Calculated properties

formula & space group & case & method & remark & result & experiment \\
\hline
Pt2CuIn & P4/mmm, tetragonal & - & PBEsol with spin–orbit coupling & - & energy below which phonons contribute half of the electrical resistivity at 77 K 11 meV & - \\
Li6FeCl8 & I4/mmm, tetragonal & - & r2SCAN+U & - & calculated Eg^dir 3.27 eV & - \\
Ba2Sb & I4/mmm & - & DFT (r2SCAN) & - & temperature coefficient of resistivity at 300 K 0.34 % per K; ρ(77 K) 26 μΩ·cm; electrical resistivity ρ at 300 K of a 8 nm wire oriented along the most favourable of the three axes 120 μΩ·cm; current-weighted electron mean free path at 300 K 5.7 nm; Drude momentum relaxation time at 300 K 12 fs; electron thermal conductivity ke at 300 K (WF law) 6.6 W m⁻¹ K⁻¹ & - \\
Ag2GeO3 & P212121, orthorhombic & - & HSE06 with spin–orbit coupling & - & intrinsic carrier concentration at 900 K 4.2e+16 cm⁻³ & - \\
Sr3Fe2(SeO3)6 & R-3c, rhombohedral & - & r2SCAN+U & - & cv at 298 K 0.491 J/(g K) & - \\
Cu3TeS3Cl & R3m, rhombohedral & 300 K & DFT (r2SCAN) & - & phonon frequency below which 50% of the heat is carried for a grain size of 100 nm 34 1/cm; phonon frequency below which 90% of the heat is carried for a grain size of 100 nm 100 1/cm & - \\
CaAu5 & F-43m, cubic & - & PBEsol with spin–orbit coupling & - & superconducting critical temperature Tc at μ* = 0.10 0.27 K; superconducting critical temperature Tc at μ* = 0.16 0.00 K & - \\
Cs3OCl & Pnma, orthorhombic & CB electrons & r2SCAN with spin–orbit coupling & - & S (600 K, doping 1e+18 cm⁻³) -466 μV/K; S (600 K, doping 1e+19 cm⁻³) -272 μV/K; S (600 K, doping 1e+20 cm⁻³) -114 μV/K & - \\
ZnRuO4 & P2/c, monoclinic & 600 K & DFT (r2SCAN) & - & 3rd-order/2nd-order force ratio in percent for thermal displacements with classical statistics 23; four-phonon share of heat-carrying phonon scattering in per cent 13; coherences' conductivity κC as a percentage of total lattice thermal conductivity 19 & - \\
Ba3Al2P4 & Pnma & - & r2SCAN with spin–orbit coupling & - & Seebeck coefficient at zero doping and 900 K with 1/τ(E) ∝ DOS(E) -302 μV/K & - \\
ScInS2 & R-3m & - & DFT (r2SCAN) & - & Fröhlich polaron constant α of conduction electrons 2.06; electron polaron binding energy 53 meV; m*_pol (electron) 1.3 m0; Fröhlich coupling constant α for holes 1.31; stabilisation energy of the hole polaron 34 meV; effective mass of the hole polaron 0.40 m0 & - \\
Cu5Sc5O13 & P1, triclinic & - & hybrid DFT (HSE06) & - & electronic dielectric constant 6.62; optical refractive index 2.57; Δn 0.710; optical reflectivity at photon energies below Eg 0.194; clamped-ion polarisability 41.3 Å³ per formula unit & - \\
SrCaMo2O8 & I-4m2, tetragonal & CB electrons & HSE06 with spin–orbit coupling & - & S (900 K, doping 1e+18 cm⁻³) -660 μV/K; S (900 K, doping 1e+19 cm⁻³) -462 μV/K; S (900 K, doping 1e+20 cm⁻³) -267 μV/K; S (900 K, doping 1e+21 cm⁻³) -98 μV/K & - \\
Cu3SbS3 & P212121, orthorhombic & - & DFT (r2SCAN) & - & static dielectric constant κ 11.8 & - \\
Ba3Ru2IrO9 & R-3m, rhombohedral & - & DFT (r2SCAN) & has imaginary modes; may be too low, without LO-TO splitting & highest lattice vibrational frequency 637 1/cm & - \\
CaIn2Te4 & Cccm, orthorhombic & - & r2SCAN+rVV10 and r2SCAN & - & wavenumber of the most intense infrared band 134 1/cm; highest infrared intensity among the vibrational modes 344 km/mol; combined IR intensity of all vibrational modes 1527 km/mol; maximum polar LO phonon wavenumber 190 1/cm & - \\
In2GeS & I-42d, tetragonal & CB electrons & r2SCAN with spin–orbit coupling & The undoped crystal's own electrons and holes change the coefficient by 10 μV/K or more up to 10¹⁸ per cm³ at 600 K and up to 10¹⁸ at 900 K, and the second set's often at heavier doping and lower temperature too. Those values hang on the gap, and on giving electrons and holes the same relaxation time. r2SCAN usually makes a gap too narrow. HSE06 gives these bands a gap of 0.70 eV & S (600 K, doping 1e+18 cm⁻³) -197 μV/K; S (600 K, doping 1e+19 cm⁻³) -81 μV/K & - \\
NiGeS3 & C2/m, monoclinic & - & r2SCAN with spin–orbit coupling & The undoped crystal's own electrons and holes change the coefficient by 10 μV/K or more up to 10¹⁹ per cm³ at 900 K, and the second set's often at heavier doping and lower temperature too. Those values, of which some even have their sign reversed, hang on the gap, and on giving electrons and holes the same relaxation time. r2SCAN usually makes a gap too narrow & Seebeck coefficient S of the undoped material in its most conductive direction at 600 K -809 μV/K; Seebeck coefficient S of the undoped material in its most conductive direction at 900 K -608 μV/K; Seebeck coefficient S of the undoped material at 600 K along the axis of second-highest conductivity -760 μV/K; Seebeck coefficient S of the undoped material at 900 K along the axis of second-highest conductivity -554 μV/K; 600 K undoped thermopower along the axis of third-highest σ 433 μV/K; 900 K undoped thermopower along the axis of third-highest σ 358 μV/K & - \\
BaRhF6 & R-3, rhombohedral & - & DFT (r2SCAN) & - & hull distance 0.0 meV per atom; cohesive energy 4.35 eV atom⁻¹; volumetric mass density 5.20 g/cm³ & - \\
orthorhombic GdScO3 & - & 300 K & DFT (r2SCAN) & - & lattice thermal conductivity along the a axis 4.0 W m⁻¹ K⁻¹; lattice contribution to the b-axis thermal conductivity 3.8 W m⁻¹ K⁻¹; lattice thermal conductivity along [001] 4.3 W m⁻¹ K⁻¹ & thermal conductivity = 3.5 W/(m K) (350 K, 3-omega) \\
K2SeO4 & Pnma & - & DFT (r2SCAN) & has imaginary modes & softest phonon mode frequency (negative if unstable) -22 1/cm; highest lattice vibrational frequency 928 1/cm; highest long-wavelength LO phonon frequency ωLO 928 1/cm & - \\
BaPt2O6 & P-31m, trigonal & - & DFT (r2SCAN) & - & minimum Pt–O interatomic distance 1.98 Å; minimum Ba–O interatomic distance 2.67 Å & - \\
LaAgSb2 & P4/nmm, tetragonal & - & DFT (r2SCAN) & - & energy below which phonons contribute half of the electrical resistivity at 77 K 8.2 meV & - \\
LaCrO3 & R-3c & - & r2SCAN+U & - & averaged La self-IFC 174 N/m; averaged Cr self-IFC 379 N/m; averaged O self-IFC 188 N/m & - \\
HfTe5 & Cmcm, orthorhombic & - & r2SCAN with spin–orbit coupling & The undoped crystal's own electrons and holes change the coefficient by 10 μV/K or more up to 10¹⁹ per cm³ at 300 K, up to 10²⁰ at 600 K and up to 10²⁰ at 900 K, and the second set's often at heavier doping and lower temperature too. Those values, of which some even have their sign reversed, hang on the gap, and on giving electrons and holes the same relaxation time. r2SCAN can close a real gap. HSE06 gives these bands a gap of 0.06 eV & undoped a-axis Seebeck coefficient at 300 K -31 μV/K; undoped a-axis Seebeck coefficient at 600 K -22 μV/K; undoped a-axis Seebeck coefficient at 900 K -5 μV/K; intrinsic Seebeck coefficient along the b axis at 300 K -233 μV/K; intrinsic Seebeck coefficient along the b axis at 600 K -229 μV/K; intrinsic Seebeck coefficient along the b axis at 900 K -185 μV/K & - \\
Fe8Ir & I4/mmm & - & DFT-PBEsol & - & minority-spin electron-phonon coupling constant λ 0.29; transport EPC parameter in the minority spin channel 0.30 & - \\
CoSn2O5 & Cmcm & - & r2SCAN+U and PBEsol+U & - & wavenumber of the most intense infrared band 392 1/cm; highest infrared intensity among the vibrational modes 1109 km/mol; combined IR intensity of all vibrational modes 5184 km/mol; maximum polar LO phonon wavenumber 734 1/cm & - \\
CuSb2F12 & P-1, triclinic & - & r2SCAN+rVV10 & - & averaged Cu self-IFC 212 N/m; averaged Sb self-IFC 785 N/m; averaged F self-IFC 167 N/m & - \\
NiCoV4O12 & P1, triclinic & - & r2SCAN+U & without LO-TO splitting & highest optical phonon frequency at Γ 969 1/cm & - \\
ZnRuTeO6 & P42nm, tetragonal & 300 K & DFT (r2SCAN) & - & median heat-carrier MFP 68 nm; median heat-carrier speed 3.7 km/s; median τph (heat carriers) 16 ps & - \\
Hf3Te2 & I4/mmm, tetragonal & - & r2SCAN+rVV10 & - & average linear thermal expansion coefficient at 100 K 8.2 ×10⁻⁶ K⁻¹; average linear thermal expansion coefficient at 200 K 9.7 ×10⁻⁶ K⁻¹; average linear thermal expansion coefficient at 300 K 10.1 ×10⁻⁶ K⁻¹; average linear thermal expansion coefficient at 400 K 10.2 ×10⁻⁶ K⁻¹; average linear thermal expansion coefficient at 500 K 10.3 ×10⁻⁶ K⁻¹; average linear thermal expansion coefficient at 700 K 10.4 ×10⁻⁶ K⁻¹ & - \\
Hf2TiS6 & C2/m, monoclinic & 300 K & r2SCAN+rVV10 & - & median group speed of heat-carrying modes in the direction of poorest heat conduction 1.7 km/s; median lifetime of phonons carrying heat along the worst-conducting direction 57 ps & - \\